{"compound": "barium niobium oxide (BaNb2O6)", "space_group": "#12", "system": "in the SrNb2O6 lattice", "experiment": "unstrained BaNb2O6 (C2221): band gap 3.84 eV (powder, diffuse reflectance)", "method": "RS-DDH", "calculated band gap [eV]": 5.49}
{"compound": "Sc2O2Se", "space_group": "#164", "method": "Hartree-Fock", "calculated band gap [eV]": 9.01}
{"compound": "intermetallic MoCu3", "space_group": "#221", "method": "GGA-PBEsol", "remark": "not the ground state", "calculated band gap [eV]": 0.00}
{"compound": "yttrium gallium phosphide (Y2GaP)", "space_group": "#12", "method": "HSE", "calculated band gap [eV]": 0.00}
{"compound": "FeAsTe", "space_group": "#14", "system": "-2% axial strain in the [010] direction", "method": "WC", "calculated band gap [eV]": 0.69}
{"compound": "LuInSe2", "space_group": "Cm", "method": "HSE", "calculated band gap [eV]": 1.07}
{"compound": "cesium zinc fluoride (Cs2ZnF4)", "space_group": "#139", "method": "r²SCAN", "calculated band gap [eV]": 5.38}
{"compound": "magnesium selenide (MgSe)", "space_group": "#136", "system": "sheared by +2.25% between the [001] and [110] axes", "experiment": "unstrained MgSe (zinc blende, F-43m): band gap 4.05 eV (300 K)", "method": "TASK", "calculated band gap [eV]": 5.16}